DFT results

| formula | symmetry | functional | remark | result | measured |
|---|---|---|---|---|---|
| α-eucryptite (LiAlSiO4) | - | hybrid DFT (HSE06) | - | high-frequency dielectric constant 2.44; refractive index (RI) 1.56; double refraction 0.013; reflectance R (hν < E_g) 0.048; electronic part of the polarisability (α_el) 6.07 Å³ per formula unit | refractive index = 1.572 (for visible light polarised in the basal plane); LiAlSiO4 (eucryptite): size of the birefringence = 0.014 (at 589 nm) |
| Zn2V3O8 | P63mc | r²SCAN+U and HSE06 | has imaginary modes | high-frequency dielectric constant 5.22; refractive index (RI) 2.28; double refraction 0.436; reflectance R (hν < E_g) 0.153; electronic part of the polarisability (α_el) 19.1 Å³ per formula unit; maximum polar-mode LO frequency ω_LO 750 cm-1 | - |